| Formula | Space group | Theory | Least direct gap by evGW0 [eV] | measured |
|---|---|---|---|---|
| La₄O₄Se₃ | Amm2 | evGW0 from r2SCAN | 2.96 | band gap = 1.89 eV (diffuse reflectance) |
| Al₆Ge₅ | R3̄c | evGW0 from r2SCAN | 1.12 | - |
| Cd₂Sb₂O₇ | Fd3̄m | evGW0 from r2SCAN | 3.19 | - |
| ZrP2O7 | Pnnm | evGW0 from r2SCAN | 8.16 | - |
| Li₄P₂O₇ | P1̄ | evGW0 from r2SCAN | 10.02 | - |
| AlPO4 | P21 | evGW0 from r2SCAN | 9.98 | - |
| ScAlO3 | Pm-3m | evGW0 from r2SCAN | 4.84 | - |
| spinel ZnIn₂O₄ | - | evGW0 from r2SCAN | 3.53 | - |